DFT results

Within HISS, the (0001) surface of trigonal Mg<sub>2</sub>In<sub>7</sub> in P-31m (21.9 Å film) (remark: doubtful: the k-mesh, or the interpolation on it, may be too coarse) is found to have an average DOS within approximately ±0.2 eV of the Fermi level of 0.296 states/eV per atom.

The (11-20) surface of trigonal CaAlSiH in P3m1 (8.2 Å film) was studied in DFT-HSE06, where its computed E<sub>g</sub> equals 1.05 eV.

The (10-10) surface of hexagonal MgCuP in P6<sub>3</sub>mc (3.4 Å film) was studied in DFT-HSE06, where its computed E<sub>g</sub> equals 0.00 eV.

Within DFT-HSE06, the (001) surface of monoclinic ZrTa<sub>8</sub>Nb<sub>2</sub> in C2/m (14.3 Å film) is found to have a computed E<sub>g</sub> of 0.00 eV.

A Mo substitutional on Ca in orthorhombic calcium zirconate (1 in 8) was studied in r2SCAN0, where its computed ε(lowest unoccupied) − ε(highest occupied) equals 3.512 eV, its cell spin magnetic moment equals 4 Bohr magnetons and its highest spin magnetic moment among all atomic sites equals 2.590 Bohr magnetons.

An O-for-F substitution (6-fold site) in Cs$_2$F$_6$RbTi in I4/m, tetragonal (on 1 of 18 sublattice sites) was studied in DFT-PBEsol, where its substitution energy E<sub>sub</sub> equals -0.05 eV.

A neutral Al-on-Zn antisite in Mg6ZnAl in P-6m2 (48-atom cell) was studied in SG4, where its average DOS within approximately ±0.4 eV of the Fermi level equals 0.395 states/eV per atom.

Within BEEF-vdW, monoclinic Al<sub>2</sub>In<sub>4</sub>N<sub>4</sub>SbP in Cm is found to have a computed E<sub>g</sub> of 0.00 eV.

Within r2SCAN+D4, monoclinic Sr<sub>5</sub>N<sub>2</sub>Se<sub>2</sub> in C2/m is found to have a formation enthalpy of -1.39 eV atom⁻¹.

Experimentally, undoped BeO (wurtzite, P63mc) has a band gap of 10.6 eV. Within DSH, a Sb substitutional on Be in wurtzite beryllium oxide in P6<sub>3</sub>mc (1 in 24) (remark: doubtful: the run may have ended in a false, metastable or unconverged electronic or spin state) is found to have a computed widest DOS gap near the Fermi level E<sub>F</sub> of 2.907 eV and a computed ε(lowest unoccupied) − ε(highest occupied) of 0.000 eV.

triclinic Fe<sub>9</sub>Al<sub>8</sub>In<sub>4</sub> in P1 was studied in DFT-r2SCAN, where its magnetic moment per atom equals 0.91 Bohr magnetons per atom.

A neutral In-on-Y antisite defect in trigonal Y<sub>3</sub>AgIn<sub>5</sub> in P31m (27-atom cell) was studied in DFT-r2SCAN, where its mean outward NN displacement Δr around the defect equals 0.020 angstrom and its maximum atomic displacement in the host lattice equals 0.273 angstrom.

As measured, undoped CuGaS2 (chalcopyrite, I-42d) has a band gap of 2.43 eV (direct). Within DD-RSH-CAM, a Ge substitutional on Ga in chalcopyrite copper gallium sulfide in I-42d (1 in 8) (remark: doubtful) is found to have a computed widest DOS gap near the Fermi level E<sub>F</sub> of 0.924 eV, a cell spin magnetic moment of 0.500 Bohr magnetons and a highest spin magnetic moment among all atomic sites of 0.097 Bohr magnetons.

Within SOGGA11, a neutral Sn monovacancy (site 2 of 3) in trigonal Au<sub>2</sub>Cu<sub>3</sub>InSn<sub>6</sub> in P-3m1 (36-atom cell) is found to have an average DOS within approximately ±0.4 eV of the Fermi level of 0.388 states/eV per atom.

A Pb substitutional on Ti in rhombohedral Ti<sub>3</sub>Ni<sub>4</sub> in R-3 (1 in 12) was studied in r2SCAN+SOC (remark: doubtful: the cells may differ in a second way, such as a distortion that only some of them made, so their differences needn't come from the stated change), where its average DOS within approximately ±0.4 eV of the Fermi level equals 0.678 states/eV per atom.

Within DFT-PBEsol, tetragonal Li<sub>4</sub>Sr<sub>4</sub>Bi<sub>3</sub>Sb in I4mm is found to have a formation enthalpy of -0.89 eV atom⁻¹.

Within DFT-r2SCAN, trigonal La<sub>3</sub>Rh<sub>9</sub>B<sub>2</sub>Sb in P-3m1 is found to have a unit cell dimension a of 5.882 angstrom and a c of 8.784 angstrom.

Within DFT-HSE06, a neutral In-on-Sc antisite defect in tetragonal Sc<sub>2</sub>Pt<sub>2</sub>In in P4/mbm (30-atom cell) is found to have an average DOS within approximately ±0.4 eV of the Fermi level of 0.469 states/eV per atom.

Within DFT-HSE06, Li substituting for Si (site 2 of 3) in HP2-SiS2 in P21/c (1 in 12) (remark: doubtful) is found to have a computed widest DOS gap near the Fermi level E<sub>F</sub> of 1.569 eV.

The (010) surface of orthorhombic SrMgAu in Pnma (6.7 Å film) was studied in DFT-PBEsol, where its average DOS within approximately ±0.2 eV of the Fermi level equals 0.649 states/eV per atom.

Li6Ac2As3P in Cm was studied in PET-OMat-S (machine-learned potential), where its G<sub>VRH</sub> equals 35.83 GPa, its Hill-averaged Young's modulus equals 86.33 GPa, its Γ-point frequency of the computational cell's topmost phonon branch equals 399.2 cm-1, its alloy formation enthalpy from the P-3m1 parent compounds Li<sub>3</sub>AcP<sub>2</sub> and Li<sub>3</sub>AcAs<sub>2</sub> equals 2.337 meV/atom, its VRH Poisson's ratio equals 0.205 and its longitudinal sound speed in the polycrystalline material equals 4.330 km/s.

Within DFT-r2SCAN, triclinic Fe<sub>5</sub>Co in P-1 is found to have an average DOS within approximately ±0.4 eV of the Fermi level of 0.540 states/eV per atom, a spin polarization around the Fermi energy of -49.97 %, a G<sub>VRH</sub> of 87.91 GPa, a Hill-averaged Young's modulus of 227.9 GPa, a highest spin magnetic moment among all atomic sites of 2.840 Bohr magnetons and a VRH Poisson's ratio of 0.296.

A Ga substitutional on Zn in hexagonal BaZnSn in P6<sub>3</sub>/mmc (1 in 8) was studied in r2SCAN+SOC, where its substitution energy E<sub>sub</sub> equals -0.07 eV.

Within DFT-HSE06, the (100) surface of tetragonal CoPtPdNi in I-4m2 (7.5 Å film) is found to have a computed E<sub>g</sub> of 0.00 eV.

A (001) thin film of YAl (about 11 Å thick, with In for the outermost Al) was studied in HISS, where its E<sub>vac</sub> − E<sub>F</sub> equals 3.68 eV.

Within DFT-HSE06, a neutral Ag-on-Au antisite defect (5-fold site) in tetragonal La<sub>2</sub>Au<sub>3</sub>AgAl<sub>4</sub> in P-4m2 (30-atom cell) is found to have an average DOS within approximately ±0.4 eV of the Fermi level of 0.438 states/eV per atom.

Within DD-RSH-CAM, tetragonal Cs<sub>2</sub>NaFeBr<sub>6</sub> in I4/mmm (remark: not the ground state) is found to have a computed widest DOS gap near the Fermi level E<sub>F</sub> of 4.106 eV, a computed ε(lowest unoccupied) − ε(highest occupied) of 4.106 eV and a highest spin magnetic moment among all atomic sites of 4.391 Bohr magnetons.

The (010) surface of Cs2NH5 in Cm (8.8 Å film) was studied in sX-LDA, where its computed minimum direct band gap equals 3.048 eV.

A neutral Zn monovacancy (14-fold site) in orthorhombic TiAu<sub>2</sub>Zn<sub>2</sub> in Cmcm (30-atom cell) was studied in DFT-PBEsol, where its average DOS within approximately ±0.4 eV of the Fermi level equals 0.504 states/eV per atom.

Within MACE-MPA-0 (machine-learned potential), monoclinic Mg<sub>2</sub>Ge<sub>2</sub>S<sub>3</sub>Te<sub>3</sub> in Cm (remark: doubtful: it relaxed to a cell whose proportions differ from the given one's by over 8%) is found to have a G<sub>VRH</sub> of 11.46 GPa, a Hill-averaged Young's modulus of 29.81 GPa, a Γ-point frequency of the computational cell's topmost phonon branch of 293.6 cm-1, a VRH Poisson's ratio of 0.300, a longitudinal sound speed in the polycrystalline material of 3.078 km/s and a transverse wave speed c<sub>T</sub> in a polycrystalline solid of 1.644 km/s.

Within DFT (LDA), Ru2BC3 in Fmm2 is found to have a formation enthalpy of 0.40 eV atom⁻¹.

Within EAM (force field), rhombohedral MgNi<sub>2</sub>Cu<sub>3</sub> in R-3m (remark: doubtful: it relaxed to a cell whose proportions differ from the given one's by over 8%) is found to have a G<sub>VRH</sub> of 26.34 GPa, a Hill-averaged Young's modulus of 73.63 GPa, a C<sub>11</sub> of 167.7 GPa, a C<sub>12</sub> of 106.5 GPa, a C<sub>13</sub> of 104.2 GPa and a C<sub>33</sub> of 127.8 GPa.